First-principles data

crystal	space group	case	theory	remark	result	lab value
Ga6P3Sb2As	C2	(100) surface, 6.1 Å film	DFT-r2SCAN	-	IP 5.36 eV	-
4H-Ge	P6$_3$/mmc	-	DFT-PBE	-	lattice parameter a 4.076 Å; length of lattice vector c 13.33 Å	a = 3.99, c = 13.107 Å (4-layer polytype, powder X-ray diffraction refinement)
(010) β-NaFeO2-type ZnGeN$_2$ surface	-	slab thickness = 9.7 Å	DFT-PBEsol	-	IP 6.05 eV	-
ordered W$_{0.5}$Mo$_{0.5}$Te$_2$	P$\bar{3}$m1	-	DFT (LDA)	-	computed maximum gap around the Fermi energy 0.705 eV; computed ε(lowest unoccupied) − ε(highest occupied) 0.705 eV	-
NaNiSe2	C2/c	(001) surface, 7.3 Å film	DFT-PBEsol	-	WF 4.73 eV	-
fluorite-type CoSi2	Fm-3m	(111) surface, 9.2 Å film	DFT (LDA)	-	mean nearest-neighbour distance 2.276 Å; film thickness measured between the outermost atomic centers 7.481 Å; minimum interatomic distance 2.257 Å	-
TiCo$_4$Al	F$\bar{4}$3m	lead at the aluminum position, 1 out of 4	DFT-PBEsol	-	lattice parameter a 6.571 Å; average nearest-neighbor distance at the 16-coordinate dopant site 2.822 Å; lattice volume change on a per-atom basis 2.962 %	-
ordered AlSb$_{0.5}$As$_{0.5}$	P$\bar{4}$m2	lead at the aluminum position, 1 out of 16	DFT-PBEsol	doubtful: it includes the strain energy of another functional's geometry	ΔE$_{sub}$ 1.48 eV	-
(11$\bar{2}$0) CuInSSe surface	R3m	slab thickness = 8.0 Å	DFT-PBE	-	γ$_{surf}$ 0.27 J m⁻²	-
Zn$_2$SO	P$\bar{4}$m2	-	DFT-PBE	-	ω$_{max}$(Γ) of the simulation cell 402.0 cm⁻¹; alloy formation enthalpy from the F$\bar{4}$3m parent compounds ZnO and ZnS 94.61 meV atom⁻¹	-
(100) ZrTi$_2$N$_3$ surface	C2/m	slab thickness = 19.6 Å	DFT-r2SCAN	-	γ$_{surf}$ 1.24 J m⁻²	-
(010) ordered Ga$_{0.25}$Al$_{0.75}$As surface	Cm	slab thickness = 8.0 Å	HSE06@PBE	-	computed energy band gap 2.28 eV	bulk Ga0.25Al0.75As (alloy, F-43m): band gap 2.0 eV (300 K, indirect, Schottky barrier photoresponse)
NbMo$_3$S$_4$Se$_4$	Pm	-	rev-vdW-DF2	-	mean density of states in a window of roughly ±0.4 eV centred on E$_F$ 0.335 states/eV per atom	-
IrRh5	-	(100) film, about 13 Å thick ({111} on the underlying cubic axes), with Cu for the outermost Rh	DFT (LDA)	-	WF 5.13 eV	-
TaNbN	P4/nmm	-	DFT-PBEsol	-	mean density of states in a window of roughly ±0.4 eV centred on E$_F$ 0.581 states/eV per atom	-
YAlO$_3$	R32	nitrogen at the oxygen position (next to 2 Al and 2 Y), 4.17% N-doped	DFT-r2SCAN	-	lattice parameter a 5.355 Å; length of lattice vector c 13.82 Å; average nearest-neighbor distance at the 4-coordinate dopant site 2.097 Å; lattice volume change on a per-atom basis 0.586 %	-
Al$_6$PAs$_5$	P3m1	neutral arsenic monovacancy (site 4 of 5), 48-atom host supercell	DFT-HSE06	doubtful	total magnetic moment per cell 0.500 μ_B; max. atomic spin moment m$_s$ 0.037 μ_B	-
NaTlO$_2$	R$\bar{3}$m	neutral oxygen monovacancy, 28-atom host supercell	HSE06@PBE	-	computed maximum gap around the Fermi energy 1.050 eV; computed ε(lowest unoccupied) − ε(highest occupied) 1.050 eV	-
MgCd2O3	P3m1	(11-20) surface, 6.9 Å film	DFT-PBE	doubtful: it includes the strain energy of another functional's geometry	γ$_{surf}$ 0.76 J m⁻²	-
ScNbPS$_2$	R3m	ultrathin sheet, 3L	PBE+D3(BJ)	-	cleavage energy E$_{cl}$ 0.57 J m⁻²	-
CaIn$_2$	P6$_3$/mmc	-	DFT-r2SCAN	-	computed energy band gap 0.00 eV	-
Ru	-	(0001) film, about 13 Å thick, with Pt for the outermost Ru	DFT-PBEsol	-	WF 5.57 eV	-
Hf$_3$S$_4$Se$_2$	P$\bar{3}$m1	neutral interstitial copper atom, 36-atom supercell, referenced to the pure elements	PBE+D3(BJ)	-	energy of formation 0.40 eV	-
(11$\bar{2}$0) TaMoCN surface	P3m1	slab thickness = 4.4 Å	DFT-PBEsol	-	mean density of states in a window of roughly ±0.2 eV centred on E$_F$ 0.437 states/eV per atom	-
HfSnGe$_2$O$_8$	Cmm2	-	DFT-r2SCAN	-	lattice parameter a 6.488 Å; b 6.528 Å; length of lattice vector c 6.113 Å	-
HfSnGe$_4$Si$_2$O$_{16}$	C2/m	-	DFT-r2SCAN	-	alloy formation enthalpy from the P2/m parent compounds SnGe$_2$SiO$_8$ and HfGe$_2$SiO$_8$ 4.759 meV atom⁻¹	-
3R-WS2	R3m	sheet, 3 layers	HSE06@PBE	-	computed direct gap E$_g$,dir 2.308 eV	bulk WS2 (3R, R3m): smallest direct gap 2.06 eV (77 K, A exciton transition energy, exciton binding not added)
(110) monoclinic WP$_2$ surface	-	slab thickness = 8.7 Å	DFT-PBE	-	WF 4.86 eV	-
BaMg4La	F-43m	neutral La vacancy, 24-atom cell, from the pure elements	PET-MAD-S 1.6 (machine-learned potential)	-	energy of formation 1.28 eV	-
TaMoS$_4$	P$\bar{3}$m1	bismuth at the sulfur position (site 1 of 4), 1 out of 24	rev-vdW-DF2	doubtful: it includes the strain energy of another functional's geometry	ΔE$_{sub}$ 2.32 eV	-
IrCu5Al4	C2/m	(010) surface, 6.0 Å film	DFT-PBEsol	-	mean density of states in a window of roughly ±0.2 eV centred on E$_F$ 0.435 states/eV per atom	-
HfZrTi$_2$O$_8$	Imm2	aluminum at the titanium position (site 2 of 2), 25% Al-doped	DFT-r2SCAN	doubtful: the moment doesn't fit the electron count, so bands are partly filled on this k-mesh	total magnetic moment per cell 0.777 μ_B; max. atomic spin moment m$_s$ 0.122 μ_B	-